Computed values

ZrMo₂O₈ (zirconium molybdate) in Pmn2₁, orthorhombic, (001) biaxial strain, ε = +1.6%
functional: HSE06+BSE
binding energy E_b of the lowest-energy direct exciton: 1.371 eV
photon energy of the first optically allowed exciton resonance: 4.084 eV
refractive index at λ = 589 nm from the Bethe–Salpeter equation: 2.048

GaAl2N3 in I-4m2, -3% uniaxial strain along [001]
functional: PBEsol on HSE06 bands with spin–orbit coupling
electron mobility (directional average, 300 K): 577.7 cm²/Vs
μ_n (∥ stress, 300 K): 463.2 cm²/Vs
electron mobility μ_e at room temperature averaged over directions normal to the stress axis: 634.9 cm²/Vs
hole mobility at room temperature averaged over x, y and z: 36.66 cm²/Vs
μ_h along the stress axis at room temperature: 38.12 cm²/Vs
average hole mobility perpendicular to the stress at room temperature: 35.94 cm²/Vs

Na3LiZr2Se6 in C2/m
functional: r2SCAN meta-GGA
formation energy from the elements: -1.54 eV atom⁻¹

Ag₄CaP₂ in Cmmm, orthorhombic, (001) biaxial strain, ε = -0.8%
functional: r2SCAN meta-GGA
volume per atom: 18.2 Å^3/atom

AlCuHf₂ in Amm2, orthorhombic
functional: PET-OMAD-S (machine-learned potential)
shear modulus (VRH average): 63.45 GPa
polycrystalline Young's modulus (Hill): 160.6 GPa
Poisson's ratio from the Hill-averaged bulk and shear moduli: 0.266
v_L (polycrystal): 4.344 km s⁻¹
polycrystalline shear wave velocity: 2.454 km s⁻¹
Debye temperature from elastic wave velocities: 312.2 K

B₅PAsSb₃ in R3m, rhombohedral, (10-10) biaxial strain, ε = +0.75%
functional: r2SCAN meta-GGA
remark: without LO-TO splitting
highest optical phonon frequency at Γ: 738 1/cm

AlLiSe₂O₈ in C2/m, monoclinic
functional: rMS-RPBEl
remark: doubtful: it relaxed to a cell whose proportions differ from the given one's by over 8%
volume per atom: 13.5 Å^3/atom

Cd3HgS2Te2 in P3m1, +2% uniaxial strain along [0001], other dimensions held
functional: N12
strain energy: 2.320 meV per atom
σ (uniaxial, tension positive): 1.535 GPa

SrRu2P2 in Fmmm
functional: HSE06 hybrid DFT
D(E) averaged from about 0.4 eV below to about 0.4 eV above E_F: 0.240 states/eV per atom
frequency of the highest optical mode at Γ in the computed cell: 426.6 1/cm

Ca4AsTe2Cl in I4/mmm, on the lattice of Ca4SbTe2Cl
functional: r2SCAN meta-GGA
average distance from each atom to its closest neighbor: 3.032 Å
mean distance between the arsenic site and the 6 closest atoms: 3.039 Å

Tl2FBr in R-3m
functional: GGA-PBEsol
lowest Γ-point phonon frequency excluding acoustic modes (imaginary reported as negative): 34.26 1/cm
mean clamped-ion dielectric constant: 5.620
long-wavelength index of refraction (isotropic average): 2.371

AlLuO3 in P-6m2
functional: r²SCAN+D3(BJ)
ε(0): 10.0
measured: AlLuO3 (hexagonal): static permittivity 10 (film, accumulation capacitance)

Li7Zn in Fm-3m
functional: HSE06 hybrid DFT
calculated band-gap energy: 0.00 eV

KRhO2 in R-3m
functional: r2SCAN meta-GGA
formation energy from the elements: -1.31 eV atom⁻¹

Ni₂Lu₃O₆ in I4/mmm, tetragonal, fixed La₃Ni₂O₆ cell
functional: GGA-PBEsol
D(E) averaged from about 0.4 eV below to about 0.4 eV above E_F: 0.392 states/eV per atom

orthorhombic perovskite yttrium indium oxide, (010) biaxial strain, ε = -0.8%
functional: r²SCAN+D3(BJ)
remark: without LO-TO splitting
highest optical phonon frequency at Γ: 651 1/cm
measured: unstrained YInO3 (P63cm): highest zone-centre phonon 611 cm⁻¹ (powder, 295 K, Raman)

ordered Hg₀.₇₅Zn₀.₂₅Te in Pm, monoclinic, -3.6% [100] uniaxial strain, lateral dimensions fixed
functional: GGA-PBEsol
strain energy: 10.81 meV per atom
σ (uniaxial, tension positive): -2.989 GPa

K₃TeH in Pm-3m, cubic
functional: r2SCAN meta-GGA
volume per atom: 30.4 Å^3/atom

RhCoTa in C2/m, monoclinic, (001) biaxial strain, ε = -1%
functional: PET-OMat-S (machine-learned potential)
volume per atom: 13.9 Å^3/atom

Pt₂TaMg in P4/mmm, tetragonal
functional: HSEsol
D(E) averaged from about 0.4 eV below to about 0.4 eV above E_F: 0.288 states/eV per atom

SnHf₃ in Pm-3m, cubic, fixed Ti₃Sn cell
functional: HISS
calculated band-gap energy: 0.00 eV

SnPb₂SSe₂ in P-3m1, trigonal, (10-10) biaxial strain, ε = +1%
functional: HISS
calculated band-gap energy: 0.39 eV

NiIrCoAl in Pmmm, orthorhombic
functional: HISS
remark: doubtful: it relaxed to a cell whose proportions differ from the given one's by over 8%
volume per atom: 12.8 Å^3/atom

pseudowollastonite-type strontium metasilicate, (001) biaxial strain, ε = +3.6%
functional: rigid-ion Morse (force field)
strain energy: 6.627 meV per atom
average in-plane normal stress (+ tensile, − compressive): 1.826 GPa